Simulation summary

r2SCAN run on GaIn₅As₃Sb₃ [Pmm2, orthorhombic], +1.5% biaxial strain in the (100) plane, other dimensions held (remark: doubtful) finished: extinction coefficient κ (λ = 589 nm) = 1.373
PBEsol+SOC run on ReRb₃H₆ [Fm-3m, cubic] finished: average DOS within approximately ±0.2 eV of the Fermi level = 0.426 states/eV per atom, largest on-site spin moment = 1.667 μB, max. abs. orbital moment on a single atom = 0.490 μB
r2SCAN run on AgCoY₂O₆ [R-3, rhombohedral] finished: E_form = -2.25 eV per atom
PET-OMAD-S (machine-learned potential) run on LaPdP [P63/mmc] finished: second-order elastic constant C44 = 41.33 GPa, ν_H = 0.318, longitudinal sound velocity v_l (polycrystalline) = 4.756 km s⁻¹, transverse acoustic velocity v_T in polycrystalline form = 2.455 km s⁻¹, Debye temperature derived from elastic moduli = 299.6 K
PBEsol run on Al₂Ru₂Pr₂C [C2/m, monoclinic] finished: E_form = -0.40 eV per atom
GFN1-xTB (tight binding) run on Cu₅FCl₄ [I4/mmm, tetragonal] finished: Voigt–Reuss–Hill shear modulus = 7.71 GPa, polycrystalline Young's modulus (Hill) = 22.31 GPa, second-order elastic constant C11 = 90.49 GPa, second-order elastic constant C12 = 57.44 GPa, second-order elastic constant C13 = 53.50 GPa
SevenNet-l3i5 (machine-learned potential) run on HgZn₅Se₃Te₃ [P3m1, trigonal] finished: Voigt–Reuss–Hill shear modulus = 17.72 GPa, polycrystalline Young's modulus (Hill) = 47.15 GPa, second-order elastic constant C11 = 70.42 GPa, second-order elastic constant C12 = 38.36 GPa, second-order elastic constant C13 = 28.33 GPa, second-order elastic constant C33 = 85.92 GPa
PET-OMAD-S (machine-learned potential) run on NiCo₂Fe₃Mn₆ [Cm, monoclinic], +1.5% biaxial strain in the (001) plane finished: atomic volume = 10.2 Å³/atom
r2SCAN run on Mg₂Eu [P6/mmm, hexagonal] finished: net magnetic moment μ = 2.51 Bohr magnetons per atom
r2SCAN run on Au3GaTe4 [I-42m] finished: density ρ = 8.113 g/cm^3, mean NN distance = 2.671 Å, lattice constant a = 6.186 Å, c-axis lattice parameter = 12.53 Å, average Au-site bond length (4 nearest neighbors) = 2.703 Å
PBEsol run on NiSrF₆ [R-3, rhombohedral] finished: E_form = -2.42 eV per atom
r2SCAN run on InGa₃BBi₅ [R3m, rhombohedral], on the lattice of InGa3BSb5 finished: average DOS within approximately ±0.2 eV of the Fermi level = 0.090 states/eV per atom
HSEsol run on Cu2Ge3 [P63/mmc] finished: average DOS within approximately ±0.2 eV of the Fermi level = 0.304 states/eV per atom
HSEsol run on InSc₂S [R-3m, rhombohedral] finished: Debye temperature derived from elastic moduli = 396.4 K
r2SCAN run on Ga₄Au₃NiCa₂ [P-4m2, tetragonal], +2.4% biaxial strain in the (100) plane finished: atomic volume = 19.6 Å³/atom
r2SCAN run on ZrTiGeSi3 [C2], +3.6% uniaxial strain along [001] finished: lattice constant a = 5.023 Å, b-axis length = 8.557 Å, c-axis lattice parameter = 5.245 Å, density ρ = 5.081 g/cm^3, mean NN distance = 2.650 Å, shortest Ge nearest-neighbour distance = 2.612 Å
HSE06+D3(BJ) run on C₁₄H₁₈Br₂N₂Pd [P-1, triclinic], at 6 GPa finished: effective mass of electrons = 2.11 m_e
MACE-MPA-0 (machine-learned potential) run on inverse Heusler CoMn₂Si finished: atomic volume = 10.8 Å³/atom
PET-OMat-S (machine-learned potential) run on GaCdPt₄Y₂ [P-3m1, trigonal] finished: second-order elastic constant C44 = 38.85 GPa, ν_H = 0.365, longitudinal sound velocity v_l (polycrystalline) = 3.728 km s⁻¹, transverse acoustic velocity v_T in polycrystalline form = 1.718 km s⁻¹, Debye temperature derived from elastic moduli = 213.1 K
HSE06 run on HfLi₂Na₂S₂O₂ [C2/m, monoclinic] finished: calculated band gap = 2.86 eV
HSE06 run on Bi₂Sn₂InTl [Pm, monoclinic] finished: calculated band gap = 0.00 eV
r2SCAN run on Zn₆Fe [Fm-3m, cubic], +3% biaxial strain in the (111) plane, other dimensions held (remark: doubtful) finished: largest on-site spin moment = 2.395 μB
BEEF-vdW run on C₅H₁₀N₂NiO₈ [P-1, triclinic], at 4 GPa finished: atomic volume = 8.7 Å³/atom [measured: C5H10N2NiO8 (P-1) at ambient pressure: volume 9.37 Å³/atom (200 K, diffraction)]
mBEEF run on Al₄Au₃La₂Ge [P-4m2, tetragonal] finished: average DOS within approximately ±0.2 eV of the Fermi level = 0.379 states/eV per atom
r2SCAN run on MnRu3Al2 [P4/mmm] (remark: not the ground state) finished: net magnetic moment μ = 0.39 Bohr magnetons per atom
TM run on CoY [Cmcm, orthorhombic], on the lattice of YAl finished: average DOS within approximately ±0.2 eV of the Fermi level = 0.987 states/eV per atom, ⟨v_F⟩ = 2.750 10⁵ m/s, spin polarisation of the electronic states near the Fermi level = -16.45 %, largest on-site spin moment = 1.207 μB
PBEsol run on MgMnPbF₆ [P312, trigonal] finished: effective mass of electrons = 0.65 m_e
PBEsol run on Al₂Cu₂AgRh₃ [Pmmm, orthorhombic] finished: average DOS within approximately ±0.2 eV of the Fermi level = 0.397 states/eV per atom, Voigt–Reuss–Hill shear modulus = 77.09 GPa, polycrystalline Young's modulus (Hill) = 204.0 GPa, ν_H = 0.323, longitudinal sound velocity v_l (polycrystalline) = 5.604 km s⁻¹, transverse acoustic velocity v_T in polycrystalline form = 2.866 km s⁻¹
r2SCAN run on Pb4CdS2Te3 [Cm] finished: effective mass of electrons = 0.26 m_e
PBEsol run on InCuSb [I4mm, tetragonal] finished: calculated band gap = 0.00 eV
PBEsol run on Fe2Pt5Zn [I4/mmm] finished: E_form = -0.28 eV per atom
PBEsol+DMFT run on Pt₃Nb [Pm-3m, cubic], on the lattice of NbIr3 finished: largest local d moment surviving at long times in the paramagnet = 0.333 μB, max. d-shell μ_inst = 1.732 μB, mass enhancement m*/m = 1.155